First-principles data

monoclinic ordered Mg₀.₂₅Zn₀.₇₅O in #8, +2.4% biaxial strain in the (100) plane | MACE-MPA-0 (machine-learned potential) | frequency of the lowest Γ-point optical mode (negative values denote imaginary frequencies): 99.23 cm⁻¹
SrAg2Zn2 in I4/mmm | PET-OMAD-S (machine-learned potential) | elastic modulus C44: 21.80 GPa | isotropic Poisson ratio (VRH): 0.381 | longitudinal sound velocity v_l (polycrystalline): 3.366 km s⁻¹ | transverse elastic wave velocity in the polycrystal: 1.476 km s⁻¹ | elastic-constant Debye temperature T_D: 180.4 K
wurtzite GaP, -0.75% biaxial strain in the (0001) plane | HSE06@PBE | calculated electronic band gap: 2.1 eV [expt.: GaP (wurtzite, P63mc): band gap = 2.13 eV (nanostructure, 4 K)]
monoclinic PdNi₃Ge₄ in #6 | PET-OMat-S (machine-learned potential) | frequency of the lowest Γ-point optical mode (negative values denote imaginary frequencies): 92.75 cm⁻¹
monoclinic ordered SnS₀.₅Se₁.₅ in #5 | PET-OMat-S (machine-learned potential) (remark: doubtful: it relaxed to a cell whose proportions differ from the given one's by over 8%) | frequency of the lowest Γ-point optical mode (negative values denote imaginary frequencies): 32.69 cm⁻¹
tetragonal AsMnO₃ in #107, on the lattice of SbMnO3 | PBE | net spin moment: 0.2 Bohr magnetons per atom
orthorhombic FeCoPtNi in #47 | r2SCAN (remark: doubtful: it includes the strain energy of another functional's geometry) | heat of formation: -0.2 eV atom⁻¹
hexagonal CrTaS₄ in #187, +1.5% biaxial strain in the (0001) plane | rev-vdW-DF2 | atomic volume: 18 A^3/atom
cubic Mg₂Pb in #225, -1.5% biaxial strain in the (001) plane | PET-OMat-S (machine-learned potential) | strain energy E_s: 2.226 meV atom⁻¹ | average in-plane stress (tensile positive): -0.883 GPa
hexagonal RuMo in #187 | PBEsol | ρ_0λ within the basal plane: 5.351 10⁻¹⁶ Ω m² | out-of-plane (c-axis) ρλ product: 7.250 10⁻¹⁶ Ω m²
rhombohedral Pb₂TiSnO₆ in #160 | PBE (remark: doubtful) | average electron effective mass: 0.42 mₑ
cubic Sr₃Hg in #225 | PET-OMAD-S (machine-learned potential) | heat of formation: -0.1 eV atom⁻¹
tetragonal MgSnZn₂O₄ in #111, at 4 GPa | MACE-MPA-0+D3(BJ) (machine-learned potential) | frequency of the lowest Γ-point optical mode (negative values denote imaginary frequencies): 58.07 cm⁻¹
monoclinic ordered MoSi₀.₅Ge₁.₅ in #6 | PET-OMat-S (machine-learned potential) (remark: without LO-TO splitting) | maximum zone-center phonon frequency (no LO-TO splitting): 369 cm⁻¹
orthorhombic Ta₂O₅ in #59, +2.25% uniaxial strain along [010] | PET-OMAD-S (machine-learned potential) | atomic volume: 14 A^3/atom [expt.: unstrained Ta2O5 (Pmmm): volume = 12.73 Å³/atom (diffraction)]
tetragonal SnS in #129 | HSE06 | calculated lowest direct band-gap energy E_dir: 0.783 eV [expt.: SnS (orthorhombic, Pnma): smallest direct gap = 1.3 eV (bulk)]
CsGaF4 in I-4m2 | r2SCAN | ε(0): 6
hexagonal PdGe in #194, started as wurtzite | PBEsol (remark: doubtful: it includes the strain energy of another functional's geometry) | relative energy vs. the Pnma polymorph: 411.5 meV atom⁻¹
tetragonal Gd₂Cu₆P₅ in #139 | PBE+U | lattice parameter a: 3.831 Å | unit cell dimension c: 27.63 Å
rhombohedral ordered Sn₀.₇₅Si₀.₂₅O₂ in #148 | r2SCAN | m_h* (harmonic average over directions): 2.891 mₑ
GeSi2 in P3m1, -2.4% biaxial strain in the (11-20) plane | mBJ | calculated electronic band gap: 0.7 eV
cubic NbIn₇ in #229 | MACE-MPA-0 (machine-learned potential) | elastic modulus C11: 42.38 GPa | elastic modulus C12: 61.68 GPa | elastic modulus C44: 21.14 GPa
trigonal ordered GaTe₀.₅Se₀.₅ in #164 | HSE06 | calculated electronic band gap: 1.1 eV [expt.: GaTe0.5Se0.5 (alloy, monoclinic, C2/m): band gap = 1.8 eV (nanostructure, photoluminescence)]
FeYAsS in P4/nmm, spins alternating (110) planes | PBE | calculated electronic band gap: 0.0 eV
tetragonal CoCu₂Al₃ in #123 | PBEsol | crystallographic density D_x: 5.987 g/cm³ | mean NN distance: 2.503 Å | lattice parameter a: 2.894 Å | unit cell dimension c: 8.843 Å | average distance from the Co site to its 8 nearest neighbors: 2.450 Å
Hg4Se3S in P-43m, -1.2% biaxial strain in the (001) plane | PBE+D3(BJ) | atomic volume: 29 A^3/atom
hexagonal YCo₃B₂ in #191, +2% biaxial strain in the (0001) plane | PET-OMat-S (machine-learned potential) | atomic volume: 11 A^3/atom [expt.: unstrained YCo3B2 (P6/mmm): volume = 11.01 Å³/atom (diffraction)]
tetragonal Al₉PtNi₂ in #123 | PET-OMat-S (machine-learned potential) | VRH shear modulus G: 32.65 GPa | VRH-averaged elastic modulus E: 89.70 GPa | elastic modulus C11: 193.5 GPa | elastic modulus C12: 79.88 GPa | elastic modulus C13: 81.01 GPa | elastic modulus C33: 194.5 GPa
trigonal RuIrCo in #156, -1.5% biaxial strain in the (0001) plane | SevenNet-l3i5 (machine-learned potential) | strain energy E_s: 14.54 meV atom⁻¹ | average in-plane stress (tensile positive): -12.34 GPa
tetragonal Ba₃Zr₂O₇ in #139 | WC | calculated electronic band gap: 3.1 eV
hexagonal ZrSiC₂ in #186 | HSE03 | calculated lowest direct band-gap energy E_dir: 1.138 eV
GaBP2 in P3m1 | LDA | calculated lowest direct band-gap energy E_dir: 1.001 eV